optB88-vdW gives 2H-TaS$_{2}$ (+1% equibiaxial strain in (0001)) a volume of 19.9 Å³ per atom. Experimentally, unstrained TaS2 (P63/mmc) has a volume of 19.18 Å³/atom (diffraction).

MVS predicts that γ-Ni$_{2}$SiO$_{4}$ has a net moment of 0.57 μB per atom.

PBEsol predicts that InCuPdZr [P4/nmm] has a density of states within about 0.4 eV of the Fermi level of 0.380 states/eV per atom.

vdW-DF2 predicts that NbSi$_{3}$C$_{2}$Ge$_{2}$ [P$\bar{4}$m2] (remark: doubtful) has a density of states within about 0.2 eV of the Fermi level of 0.427 states/eV per atom.

r²SCAN predicts that wurtzite-derived Mg$_{2}$PN$_{3}$ (+2.4% equibiaxial strain in (100)) (remark: doubtful: two programs disagree under PBEsol) has an energy relative to the unstrained cell of 11.16 meV/atom.

HSE06 predicts that Ba3ZrTi2O9 [P-3m1] (remark: doubtful: it includes the strain energy of another functional's geometry) has an energy of formation of -3.34 eV per atom.

HSE06 gives CsO$_{2}$Cl [Cmcm] (-1.5% equibiaxial strain in (100)) a lattice constant a of 6.702 Å, a lattice constant b of 6.805 Å, a lattice constant c of 8.355 Å, a density of 3.492 g/cm³, a mean distance to the nearest neighbour of 1.952 Å and a shortest distance from Cs to its first shell of neighbours of 3.153 Å.

r²SCAN predicts that ZnTiLa$_{2}$As$_{2}$O$_{2}$ [P$\bar{4}$m2] has a density of 6.174 g/cm³, a mean distance to the nearest neighbour of 2.469 Å, a lattice constant a of 4.084 Å, a lattice constant c of 9.238 Å and a mean distance from the As site to its 4 nearest neighbours of 2.562 Å.

HSE06 predicts that SnAuZr$_{6}$ [Pm$\bar{3}$] has a density of states within about 0.2 eV of the Fermi level of 0.356 states/eV per atom.

SCAN predicts that Cr3Al4 [I4/mmm] (-0.8% biaxial strain in the (001) plane) has a volume of 13.2 Å³ per atom.

MACE-MPA-0 (machine-learned potential) gives LiAu$_{8}$ [I4/mmm] an elastic constant C44 of 31.00 GPa, a Poisson's ratio (Hill average) of 0.412, a longitudinal speed of sound in a polycrystal of 3.002 km/s, a transverse speed of sound in a polycrystal of 1.163 km/s and an elastic Debye temperature of 150.9 K.

r²SCAN predicts that PbV [P2$_{1}$3] (remark: doubtful: two programs disagree under PBEsol) has an energy of formation of 0.50 eV per atom.

HSE06 gives cubic BiFeO$_{3}$ (remark: not the ground state) a net moment of 0.00 μB per atom. Measurements on BiFeO3 (perovskite) find a saturation moment per atom of 0.01 μB (in a saturating field, 5 K, weak ferromagnetism of canted antiferromagnet, epitaxial film, SQUID magnetometry).

vdW-DF2 predicts that CrRbS$_{2}$O$_{8}$ [P$\bar{3}$] has a volume of 14.5 Å³ per atom.

WC predicts that SrCa3Ir2Ag2N2 [Pmma] has a theoretical band gap of 0.00 eV.

HSE06 gives Na2Li2MgZnTe4 [Cm] (+3.6% uniaxial strain along [010]) a longest distance from Na to its first shell of neighbours of 3.683 Å and a mean transverse strain of -0.963 %.